Simulation summary

| Compound | Symmetry | Case | Method | V/N [Å³/atom] | lab value |
|---|---|---|---|---|---|
| A15 IrTi$_3$ | - | - | PBEsol | 15.2 | volume 15.71 Å³/atom (diffraction) |
| VGaCGe | R3m | - | PBE | 15.6 | - |
| ordered SnGeTe$_{2.25}$S$_{0.75}$ | P1 | -4.5% uniaxial deformation along [100] | rVV10 | 32.0 | - |
| ordered In$_{0.2}$Ga$_{0.4}$Al$_{0.4}$Sb | Imm2 | -1% (100) biaxial strain | MACE-MPA-0 (machine-learned potential) | 30.6 | - |